{"compound": "monoclinic InCl₃", "space_group": "No. 12", "method": "PET-OMATPES (a learned potential that was trained on r²SCAN), at its own relaxed structure and not DFT's", "formation energy [eV/atom]": -1.39, "lab value": "formation enthalpy = -540 kJ/mol, or -1.4 eV/atom"}
{"compound": "δ-NbN", "method": "r²SCANh", "bulk modulus [GPa]": 337, "lab value": "bulk modulus = 348 GPa"}
{"compound": "Hg7InS6Cl5", "space_group": "P-1", "system": "on the r2SCAN+rVV10 structure", "method": "HSE06 hybrid DFT", "theoretical band gap [eV]": 2.50, "lab value": "Hg7InS6Cl5 (triclinic): band gap = 2.54 eV"}
{"compound": "triclinic Ag₂Mo₂O₇", "space_group": "No. 2", "method": "r²SCANh", "lattice constant a [Å]": 6.052, "lattice constant b [Å]": 7.535, "lattice constant c [Å]": 7.683, "cell angle α [degrees]": 111.30, "cell angle β [degrees]": 92.69, "cell angle γ [degrees]": 113.00, "lab value": "a = 6.091, b = 7.459, c = 7.667 Å (single crystal, 150 K, single-crystal XRD, on the paper's own axes)"}
{"compound": "cubic GdPdBi", "space_group": "No. 216", "method": "rev-vdW-DF2", "elastic constant C33 [GPa]": 129, "elastic constant C44 [GPa]": 36.3, "elastic constant C66 [GPa]": 36.3}
{"compound": "orthorhombic Cs₂Ba₃(P₂O₇)₂", "space_group": "No. 19", "method": "r2SCAN meta-GGA", "lattice constant a [Å]": 9.014, "lattice constant b [Å]": 9.640, "lattice constant c [Å]": 18.808, "lab value": "a = 9.017, b = 9.606, c = 18.689 Å (296 K, diffraction, on the paper's own axes)"}
{"compound": "Mn5Si3-type Zr5Si3", "space_group": "P63/mcm", "method": "PBE0", "formation energy [eV/atom]": -0.93, "lab value": "formation enthalpy = -146.7 kcal/mol (298 K)"}
{"compound": "CaO", "method": "PET-MAD, harmonic, on a structure that the potential relaxed and DFT didn't", "remark": "without LO-TO splitting", "highest zone-center phonon frequency [cm-1]": 281, "lab value": "highest zone-centre phonon = 311 cm⁻¹"}
{"compound": "LiSrAlF₆ (LiSAF)", "method": "PBE0", "volume [Å³/atom]": 12.8}
{"compound": "LaPdBi", "space_group": "F-43m", "method": "rVV10", "volume [Å³/atom]": 28.8}
{"compound": "cubic Tm₂CdS₄", "space_group": "No. 227", "method": "r²SCAN0", "lattice constant a [Å]": 11.092, "lab value": "a = 11.085 Å (experimental value from ICSD)"}
{"compound": "AlB2-type NbB2", "space_group": "P6/mmm", "method": "optB86b-vdW", "lattice constant a [Å]": 3.105, "lattice constant c [Å]": 3.323, "lab value": "a = 3.1, c = 3.264 Å (C32, Nb-rich)"}